DFT results

Q: What does DFT-PBEsol give for YInN2 in R-3m?
A: The ε_s is 36.4.

Q: What does DFT-PBEsol give for zinc blende aluminium phosphide?
A: The ε_s is 10.5.
Measurements on it find a static permittivity of 9.8 (compilation).

Q: What does DFT-PBE give for magnesite (MgCO3) in R-3c (+1.2% uniaxial strain along [11-20])?
A: The ε_s is 7.2.
Experiment gives unstrained MgCO3 (R-3c) a static permittivity of 8.1 (291 K, at 200 kHz).

Q: What does DFT (r2SCAN) give for lithium hexafluorotitanate in P42/mnm?
A: The ε_s is 8.4.

Task: estimate the DFT-PBEsol result for K2NaAlF6 in Fm-3m (-2.25% biaxial strain in the (111) plane, other dimensions held).
Answer: ε_s 6.4

Task: estimate the PBE+D3(BJ) result for HfSnS2Se2 in P3m1 (+3% biaxial strain parallel to (0001)).
Answer: ε_s 26.6

Q: What does DFT-PBE give for BaLaGaO4 in I4mm (+1.5% uniaxial deformation along [001])?
A: The ε_s is 49.9.

Q: What does DFT-PBEsol give for rutile magnesium fluoride in P42/mnm (-1% biaxial strain parallel to (001))?
A: The ε_s is 5.3.
As measured, unstrained MgF2 (P42/mnm) has a static permittivity of 5.5.

Q: What does DFT-PBEsol give for MgZnTe2 in P3m1 (-1.6% biaxial strain parallel to (0001))?
A: The ε_s is 9.5.

Q: What does DFT-PBEsol give for Ba2TiPbO6 in I4/m (fixed Ba2ZrPbO6 cell) (remark: doubtful)?
A: The ε_s is 198.8.

Task: estimate the DFT-PBEsol result for lithium antimonate in R-3.
Answer: ε_s 10.9

Q: What does DFT-PBEsol give for Na3AsS4 in P-43m (on the lattice of Na3TaS4)?
A: The ε_s is 3.2.

Task: estimate the DFT-PBE result for InScNP in P3m1 (+1.5% biaxial strain parallel to (0001)) (remark: doubtful).
Answer: ε_s 16.4

Q: What does DFT-PBE give for ScTlS2 in P63/mmc?
A: The ε_s is 30.5.

Q: What does DFT-PBE give for KNaGeF6 in F-43m?
A: The ε_s is 5.3.

Q: What does DFT (r2SCAN) give for Mg3ZnO4 in Pm-3m (at 5 GPa)?
A: The ε_s is 11.2.

Task: estimate the DFT-PBEsol result for LiNO3 in R-3c.
Answer: ε_s 7.0

Q: What does PBE+D3(BJ) give for Se in P3121 (+3% biaxial strain in the (0001) plane) (remark: doubtful)?
A: The ε_s is 19.6.
In the lab, unstrained Se (trigonal, P3121) shows a static permittivity of 8.5.

Q: What does DFT-PBE give for TiSiC2 in P3m1 (at 9 gigapascals)?
A: The ε_s is 19.2.

Task: estimate the DFT-PBE result for ScHF2 in P4/mmm.
Answer: ε_s 9.2

Task: estimate the DFT (r2SCAN) result for aluminum nitride in P-6m2 (at 3 gigapascals).
Answer: ε_s 28.2
Experiment gives AlN (hexagonal, P63mc) at ambient pressure a static permittivity of 8.5.

Task: estimate the DFT-PBEsol result for hexagonal lanthanum(III) oxide (-2% biaxial strain parallel to (0001)).
Answer: ε_s 24.5
In experiments on unstrained La2O3 (P-3m1), the static permittivity is 30 (approximate).

Task: estimate the DFT-PBE result for orthorhombic ZnSiN2 in Pna21.
Answer: ε_s 10.2

Task: estimate the DFT-PBEsol result for nordenskiöldine (CaB2SnO6) (at 12 gigapascals).
Answer: ε_s 9.5